{"formula": "RuNaRb2Br6", "sg": "P-3m1, No. 164", "xc": "r²SCAN", "volume [Å³/atom]": 33.4}
{"formula": "Zn3RuY2", "sg": "R-3m, No. 166", "xc": "r²SCAN", "volume [Å³/atom]": 18.1}
{"formula": "TaTiN3", "sg": "Pnma, No. 62", "xc": "r²SCAN", "volume [Å³/atom]": 9.7}
{"formula": "RaBaSe2", "sg": "R-3m", "xc": "r²SCANh", "volume [Å³/atom]": 38.3}
{"formula": "Hg2Ho", "sg": "P6/mmm, No. 191", "lab value": "volume = 23.07 Å³/atom (diffraction)", "xc": "PBE", "volume [Å³/atom]": 24.1}
{"formula": "VMo2N3", "sg": "P-6m2", "xc": "r²SCAN", "volume [Å³/atom]": 9.5}
{"formula": "Nb6Ni7Ga6", "sg": "P-4m2", "xc": "PBE", "volume [Å³/atom]": 15.4}
{"formula": "AuRbSe2", "sg": "C2/m, No. 12", "xc": "HSE06", "volume [Å³/atom]": 34.5}
{"formula": "Cs7Na5Ce4F24", "sg": "P21", "xc": "r²SCAN+U", "volume [Å³/atom]": 19.3}
{"formula": "SnZnNi2", "sg": "Fm-3m, No. 225", "xc": "r²SCAN", "volume [Å³/atom]": 13.4}
{"formula": "Na4RbCsO3", "sg": "I4mm, No. 107", "xc": "r²SCAN", "volume [Å³/atom]": 17.6}
{"formula": "Na4Pt2Be", "sg": "I4/mmm", "xc": "r²SCAN+rVV10", "volume [Å³/atom]": 22.1}
{"formula": "orthorhombic ScLaO3", "lab value": "volume = 13.31 Å³/atom (diffraction)", "xc": "r²SCAN", "volume [Å³/atom]": 13.3}
{"formula": "Au5Li3Na8O8", "sg": "Pm, No. 6", "xc": "r²SCANh", "volume [Å³/atom]": 16.0}
{"formula": "Li2SiF6", "sg": "P21212, No. 18", "xc": "r²SCAN", "volume [Å³/atom]": 9.6}
{"formula": "Cr2Nb4O13", "sg": "C2/m", "xc": "r²SCAN+U", "volume [Å³/atom]": 15.2}
{"formula": "Ca3Lu4Pt3", "sg": "P63mc", "xc": "PBE", "volume [Å³/atom]": 26.8}
{"formula": "Fe2CaS4", "sg": "P21/c, No. 14", "xc": "r²SCAN", "volume [Å³/atom]": 22.6}
{"formula": "CuBaGe", "sg": "P63/mmc, No. 194", "xc": "r²SCAN", "volume [Å³/atom]": 26.0}
{"formula": "In6Ni3La", "sg": "Pmmn, No. 59", "lab value": "volume = 20.12 Å³/atom (diffraction)", "xc": "r²SCAN", "volume [Å³/atom]": 20.1}
{"formula": "CuF2", "sg": "Pna21", "lab value": "CuF2 (P21/c): volume = 11.45 Å³/atom (diffraction)", "xc": "r²SCAN", "volume [Å³/atom]": 11.3}
{"formula": "NbK3O4", "sg": "I-42m, No. 121", "xc": "r²SCAN", "volume [Å³/atom]": 19.9}
{"formula": "TaMn2O3F3", "sg": "P21, No. 4", "xc": "r²SCAN+U", "volume [Å³/atom]": 12.8}
{"formula": "NiK4O4", "sg": "P-1, No. 2", "xc": "r²SCAN", "volume [Å³/atom]": 18.2}